strontium cerium oxide (SrCeO$_3$) (P3m1, #156) by HSE06+D3(BJ) -> calculated maximum gap around the Fermi energy 3.473 eV, calculated E$_{gap}$ (HOMO-LUMO) 3.473 eV
MgSnO$_2$ (Pm, #6) by HSE06 -> calculated maximum gap around the Fermi energy 2.156 eV, calculated E$_{gap}$ (HOMO-LUMO) 2.156 eV
Zn$_2$HfSnO$_6$ (R3, #146) by PBE0@PBE -> calculated maximum gap around the Fermi energy 5.309 eV, calculated E$_{gap}$ (HOMO-LUMO) 5.309 eV
2H-carborundum, B incorporated on the C sublattice ($\mathrm{B_{C}}$), 1-in-24 replacement by TPSS -> calculated maximum gap around the Fermi energy 1.999 eV, calculated E$_{gap}$ (HOMO-LUMO) 0.000 eV [expt.: undoped SiC (2H, P63mc): band gap = 3.3 eV]
indium(II) telluride (InTe) (P6$_3$/mmc, #194), biaxially strained by -1.2% in the (0001) plane by vdW-DF-cx -> calculated maximum gap around the Fermi energy 0.293 eV, calculated E$_{gap}$ (HOMO-LUMO) 0.293 eV [expt.: InTe (P63/mmc): band gap = 2.1 eV (film, 1 layer, scanning tunnelling spectroscopy)]
Zn6STe5 (P-4m2) by HSE06 -> calculated maximum gap around the Fermi energy 2.036 eV, calculated E$_{gap}$ (HOMO-LUMO) 2.036 eV
B3P2As (I-4m2), neutral B vacancy (next to 4 P), 30-atom cell by r2SCAN0 -> calculated maximum gap around the Fermi energy 1.195 eV, calculated E$_{gap}$ (HOMO-LUMO) 0.000 eV
LaYNb$_2$O$_8$ (C2, #5), Sn incorporated on the Nb sublattice ($\mathrm{Sn_{Nb}}$) (site 2 of 2), 1-in-4 replacement by PBEsol -> calculated maximum gap around the Fermi energy 3.465 eV, calculated E$_{gap}$ (HOMO-LUMO) 0.000 eV
ordered W$_{0.5}$Mo$_{0.5}$SSe (P3m1, #156), biaxially strained by -1.5% in the (0001) plane by HSEsol -> calculated maximum gap around the Fermi energy 1.474 eV, calculated E$_{gap}$ (HOMO-LUMO) 1.474 eV [expt.: W0.5Mo0.5SSe (alloy, P63/mmc): optical gap = 1.74 eV (nanostructure, UV-Vis absorbance)]
TiSiN$_2$O (Cc, #9) by r2SCANh -> calculated maximum gap around the Fermi energy 3.626 eV, calculated E$_{gap}$ (HOMO-LUMO) 3.626 eV
ilmenite-type ZnSnO3 (R-3) by HSE06@PBE -> calculated maximum gap around the Fermi energy 3.276 eV, calculated E$_{gap}$ (HOMO-LUMO) 3.276 eV [expt.: band gap = 3.7 eV (powder, optical absorption)]
ordered Sn$_{0.2}$Si$_{0.8}$C (P3m1, #156), neutral Si-on-Sn antisite defect ($\mathrm{Si_{Sn}}$), 40 atoms per supercell by HSE03 -> calculated maximum gap around the Fermi energy 1.590 eV, calculated E$_{gap}$ (HOMO-LUMO) 1.590 eV
potassium wolframate (K$_2$WO$_4$) (P$\bar{1}$, #2), Mo incorporated on the W sublattice ($\mathrm{Mo_{W}}$), 1-in-4 replacement by HSE06@PBE -> calculated maximum gap around the Fermi energy 6.236 eV, calculated E$_{gap}$ (HOMO-LUMO) 6.236 eV
AlGa3O6 (R3) by HSE06@PBE -> calculated maximum gap around the Fermi energy 5.107 eV, calculated E$_{gap}$ (HOMO-LUMO) 5.107 eV [expt.: Al0.5Ga1.5O3 (alloy, monoclinic beta, C2/m): band gap = 5.15 eV (film, XPS energy loss onset)]
CdZn2Se3 (P63mc) by HSE06@PBE -> calculated maximum gap around the Fermi energy 1.786 eV, calculated E$_{gap}$ (HOMO-LUMO) 1.786 eV
ordered W$_{0.5}$Mo$_{0.5}$Te$_{1.25}$Se$_{0.75}$ (Cm, #8), Sb incorporated on the Te sublattice ($\mathrm{Sb_{Te}}$) (site 5 of 5), x_Sb = 10% by PBE+D3(BJ) -> calculated maximum gap around the Fermi energy 0.315 eV, calculated E$_{gap}$ (HOMO-LUMO) 0.000 eV
cinnabar (mercuric sulfide) (P3$_2$21, #154), As incorporated on the S sublattice ($\mathrm{As_{S}}$), 1-in-12 replacement by r2SCAN -> calculated maximum gap around the Fermi energy 0.699 eV, calculated E$_{gap}$ (HOMO-LUMO) 0.664 eV [expt.: undoped HgS (α (cinnabar, hexagonal), P3121): band gap = 2.0 eV]
Ga$_5$AlP$_3$As$_3$ (Pm, #6), Si incorporated on the As sublattice ($\mathrm{Si_{As}}$) (site 2 of 3), 1-in-6 replacement by LDA -> calculated maximum gap around the Fermi energy 0.909 eV, calculated E$_{gap}$ (HOMO-LUMO) 0.000 eV
nickel monoxide (NiO) (R$\bar{3}$m, #166), neutral interstitial H ($\mathrm{H_{i}}$), 28 atoms per supercell by PW91 (remark: doubtful: the moment doesn't fit the electron count, so bands are partly filled on this k-mesh) -> calculated maximum gap around the Fermi energy 0.675 eV, calculated E$_{gap}$ (HOMO-LUMO) 0.000 eV [expt.: undoped NiO (R-3m): band gap = 4.0 eV (powder, O K-edge x-ray emission and absorption)]
ordered AlP$_{0.5}$As$_{0.5}$ (R3m, #160) by HSEsol -> calculated maximum gap around the Fermi energy 1.966 eV, calculated E$_{gap}$ (HOMO-LUMO) 1.966 eV
Zn2Sn3O8 (P63mc), Ga substituting for Zn (4-fold site), 1 in 4 by optB88-vdW -> calculated maximum gap around the Fermi energy 0.936 eV, calculated E$_{gap}$ (HOMO-LUMO) 0.000 eV
InScZnO4 (R3m) by PBEsol -> calculated maximum gap around the Fermi energy 1.800 eV, calculated E$_{gap}$ (HOMO-LUMO) 1.800 eV
WSeTe (P6$_3$mc, #186) by rev-vdW-DF2 -> calculated maximum gap around the Fermi energy 0.780 eV, calculated E$_{gap}$ (HOMO-LUMO) 0.780 eV
strontium dihydride (SrH$_2$) (Fm$\bar{3}$m, #225), neutral Sr vacancy ($\mathrm{V_{Sr}}$), 24 atoms per supercell by PBE+D3 -> calculated maximum gap around the Fermi energy 1.217 eV, calculated E$_{gap}$ (HOMO-LUMO) 0.000 eV